NaBiTi<sub>2</sub>O<sub>6</sub> (C2/m); GGA-PBE; energy relative to the P4/mmm structure: -40.61 meV/atom
Na2Cd3Se4 (P-43m); PBE+D3(BJ); hole mass (harmonic mean over directions): 0.325 m_e
RuO2 (Pa-3); GGA-PBEsol; density of states within about 0.4 eV of the Fermi level: 0.488 states/eV per atom; shear modulus (Hill average): 162.4 GPa; Young's modulus (Hill average): 415.6 GPa; elastic constant C11: 505.4 GPa; elastic constant C12: 218.3 GPa; elastic constant C44: 176.4 GPa; vs observed: C44 144 GPa (Brillouin scattering)
omega-phase Nb; PET-OMat-S (machine-learned potential) (remark: without LO-TO splitting); highest zone-center phonon: 188 cm⁻¹
MgZnGe2O6 (R3); HSE06@PBE; computed band gap: 4.87 eV
CrMoCN (P3m1), -1% biaxial strain in the (0001) plane; HSE; computed band gap: 0.00 eV
In<sub>2</sub>BAsBi<sub>2</sub> (P3m1), at 2 GPa; GGA-PBE; density of states within about 0.2 eV of the Fermi level: 0.183 states/eV per atom
Al<sub>4</sub>C<sub>2</sub>Sn (R3m); PET-MAD-S 1.6 (machine-learned potential); lowest optical phonon at the zone centre (negative if imaginary): 14.64 cm⁻¹
GeP, freestanding sheet, +1% biaxial strain in its plane; LDA; electron effective mass: 0.25 electron masses
ZrPt<sub>2</sub>NiSi<sub>4</sub> (Pm), +2.4% uniaxial strain along [001], other dimensions held; GGA-PBEsol; density of states within about 0.2 eV of the Fermi level: 0.552 states/eV per atom; energy relative to the unstrained cell: 5.251 meV/atom; uniaxial stress, positive in tension: 4.469 GPa
ReW2NbS8 (Pmm2, #25), -0.8% uniaxial strain along [001]; rev-vdW-DF2; computed band gap: 0.65 eV
ScInAl<sub>2</sub>N<sub>4</sub> (I-4); GGA-PBE; electron effective mass: 0.32 electron masses
SrTiO<sub>3</sub> (P4/mbm); GGA-PBEsol; computed smallest direct gap: 1.941 eV; vs observed: SrTiO3 (Pm-3m): smallest direct gap 3.74 eV (photoelectrolysis quantum efficiency)
MoFeAl<sub>6</sub> (C2/m), +1.2% biaxial strain in the (100) plane; GGA-PBEsol; lattice constant a: 8.875 Å; lattice constant b: 3.673 Å; lattice constant c: 7.885 Å; density: 4.531 g/cm³; mean distance to the nearest neighbour: 2.666 Å; shortest distance from Mo to its first shell of neighbours: 2.722 Å
alpha-Ga2O3 (R-3c), +2% uniaxial strain along [0001]; HSE06@PBE; computed band gap: 4.28 eV; vs observed: unstrained Ga2O3 (α, corundum, R-3c): band gap 5.1 eV
Al<sub>4</sub>AsSb<sub>3</sub> (I-42m); PET-OMAD-S (machine-learned potential); elastic constant C44: 39.52 GPa; Poisson's ratio (Hill average): 0.263; Vickers hardness (empirical estimate): 4.628 GPa; longitudinal speed of sound in a polycrystal: 4.795 km/s; transverse speed of sound in a polycrystal: 2.718 km/s; elastic Debye temperature: 298.4 K